LuP2O4Cl [P4/mmm]
functional: PBEsol
volume: 12.3 Å³ per atom

BaSrS2O8 [P-3m1]
functional: r2SCAN
lattice parameter a: 5.411 Å
length of lattice vector c: 8.032 Å
crystal density: 3.401 g cm⁻³
average nearest-neighbor distance: 1.674 Å
mean bond length at the S site for 4-fold coordination: 1.480 Å

In2AlAsSb2 [P3m1]
functional: PBEsol
wavenumber of the lowest-lying optical phonon at the Brillouin zone centre (negative if imaginary): 24.05 cm-1

Ga2Al2P3As [P3m1, #156]
functional: LDA
formation enthalpy: -0.47 eV per atom

In2GaAl2N5 [R3m]
functional: HISS
average electron effective mass: 0.24 m_e

Hf6ZrTiPd4 [I4mm, #107]
functional: HSE06
DOS near E_F (about ±0.4 eV): 0.541 states/eV per atom
E_mix (ref. Hf3TiPd2 and Hf3ZrPd2, both P4mm): 5.476 meV per atom

YLuO3 [Pnma], +4.5% biaxial strain in the (001) plane
functional: WC
calculated band gap: 3.83 eV

AgHg2InS4 [Cm]
functional: HISS+SOC
volume: 24.9 Å³ per atom

Sc3CuO6 [P-1, #2], with the lattice vectors of Gd3CuO6
functional: r2SCAN
calculated band gap: 0.92 eV

MgAl4As4Se [R3m, #160]
functional: vdW-DF3-opt2
calculated band gap: 1.44 eV

Ti3Mo3IrAl [R3, #146]
functional: r2SCAN
formation enthalpy: -0.43 eV per atom

CdIn2S4 [I4/m, #87]
functional: N12-SX
volume: 26.7 Å³ per atom
expt.: CdIn2S4 (Fd-3m): volume = 22.48 Å³/atom (diffraction)

Ca4As2BrI [R-3m, #166]
functional: PBEsol
Debye characteristic temperature from elastic data: 256.0 K

HfSe2 [P63mc, #186]
functional: r2SCAN+rVV10+SOC
volume: 25.5 Å³ per atom

PdAlSn [F-43m, #216]
functional: PET-OMat-S (machine-learned potential)
highest Γ-point phonon frequency of the simulation cell: 211.6 cm-1
E_mix (ref. PdAl2 and PdSn2, both Fm-3m): 7.124 meV per atom

CsRbN3I [P4212, #90]
functional: TPSSh
E_mix (ref. Rb2N3I and Cs2N3I, both P4/mbm): 4.330 meV per atom

ZrCu2 [Cmcm, #63]
functional: PBEsol
formation enthalpy: -0.05 eV per atom

MgHg2Zn3S6 [P3m1, #156], P = 1 GPa
functional: DD-RSH-CAM
calculated minimum direct band gap: 2.378 eV

AgPbBr3 [Pm, #6], (001) biaxial strain, ε = +2.4%
functional: r2SCAN
volume: 37.6 Å³ per atom

LuAgOS [Cmme]
functional: PBEsol
remark: doubtful
orientationally averaged effective hole mass (harmonic average): 0.412 m_e

CO2-I
functional: DD-RSH-CAM
calculated minimum direct band gap: 12.67 eV

SrAg2Sn2 [I4/mmm, #139]
functional: r2SCAN+SOC
volume: 25.6 Å³ per atom
expt.: volume = 25.58 Å³/atom (diffraction)

CaLaRhPt [Amm2, #38]
functional: HISS
volume: 23.4 Å³ per atom

MgHg2Zn3Te6 [P3m1, #156], uniaxial strain ε = -2.4% along [0001]
functional: vdW-DF3-opt1
E_strain: 4.051 meV per atom
uniaxial stress σ (positive in tension): -1.611 GPa